sX-LDA gives hexagonal K4Na2PBi (P-6m2, no. 187) a theoretical band gap of 0.15 eV.
r2SCAN+D3(BJ) gives Ti2PtS4Se2 (Cm) a theoretical band gap of 0.49 eV.
r2SCAN gives InScB2N4 (I-42m) a theoretical band gap of 2.50 eV.
HSE06 predicts that rhombohedral SnCr2MnO6 (R3, no. 146) has a theoretical band gap of 3.21 eV.
HSE06 gives GeSi7 (R-3m) (+2.4% biaxial strain in the (0001) plane) a theoretical band gap of 0.00 eV.
HSE06 predicts that A15 Nb3Si (Pm-3n) (+1.6% uniaxial strain along [001]) has a theoretical band gap of 0.00 eV. Measurements on unstrained Nb3Si (Pm-3n) find a band gap of 0 eV (a metal, no gap).
HSE06+D3(BJ) gives triclinic C11H15CuCl2N2O2 (P1, no. 1) (pressure: 2 GPa) a theoretical band gap of 1.49 eV.
r2SCAN gives CaGa4O7 (C2/c) (+1.5% shear strain between [100] and [010]) (remark: doubtful: the cell may not be fully relaxed) a theoretical band gap of 3.25 eV.